r2SCAN+rVV10 run on FeGa2Te4 (space group No. 111), under 3 GPa pressure finished: calculated VBM–CBM gap = 0.30 eV
PBE+D3(BJ) run on BiSb3Se4Te2 (space group No. 6), biaxial ε∥ = +1.5%, (001) plane finished: a-axis lattice constant = 7.274 angstrom, unit-cell parameter b = 4.190 angstrom, unit cell dimension c = 9.727 angstrom, theoretical density = 6.622 g cm⁻³, mean NN distance = 2.861 angstrom, shortest bond length from Se to its first coordination sphere = 2.742 angstrom
optB86b-vdW+U run on TaSbO5 (space group No. 63) finished: calculated VBM–CBM gap = 1.22 eV
DFT (PBE) run on HfNb2MoN4 (space group No. 8) finished: mean atomic volume = 10.8 Å³ per atom
SevenNet-0 (machine-learned potential) run on half-Heusler NiMnSb (space group No. 216), under 20 GPa pressure finished: mean atomic volume = 14.7 Å³ per atom; vs expt.: NiMnSb (F-43m) at ambient pressure: volume 17.35 Å³/atom (diffraction)
PW91 run on GeBi2Te4, isolated sheet, uniaxial strain of +1.6% in the sheet plane, transverse to the shortest primitive vector finished: harmonic average of the effective mass of holes over crystal directions = 0.665 m_e
DFT-LDA run on CuInO2 (space group No. 194) finished: frequency of the lowest Γ-point optical mode (negative values denote imaginary frequencies) = 36.84 cm^-1
DFT (PBE) run on Ta3NbCo8 (space group R3m), spins ferromagnetic finished: calculated VBM–CBM gap = 0.00 eV
DFT (PBE) run on ZrNbCSi (space group No. 160) finished: enthalpy of formation = -0.59 eV per atom
DFT (PBE) run on TaNbN2 (space group No. 187), biaxial ε∥ = +3%, (11-20) plane finished: strain perpendicular to the (11-20) plane = -1.676 %
SCAN run on Au2HfS3 (space group No. 9) finished: calculated VBM–CBM gap = 2.36 eV
EAM (force field) run on Ag finished: compression modulus = 104 GPa; vs expt.: bulk modulus 103.8 GPa (300 K, adiabatic)
DFT (PBEsol) run on Mg2SnSiO6 (space group No. 9), keeping the Mg2GeSiO6 lattice finished: mean NN distance = 1.813 angstrom, average of the 4 shortest interatomic distances from the Sn site = 1.937 angstrom
WC run on cubic LaFeO3 (remark: doubtful) finished: magnetic moment = 0.61 μB/atom; vs expt.: LaFeO3 (orthorhombic perovskite, Pnma): saturation moment per atom 0.0088 μB (single crystal, in a saturating field, weak ferromagnetic moment of canted antiferromagnet)
DFT (PBE) run on Ag11CuSn4 (space group Pm), -3% biaxial strain in the (001) plane finished: total energy per atom referenced to zero strain = 10.31 meV per atom, mean in-plane stress (negative in compression) = -2.369 GPa
B3LYP run on In3PAs2 (space group No. 44) finished: calculated VBM–CBM gap = 0.88 eV; vs expt.: In3PAs2 (alloy, F-43m): band gap 0.7 eV (0 K, transmission edge and photoluminescence)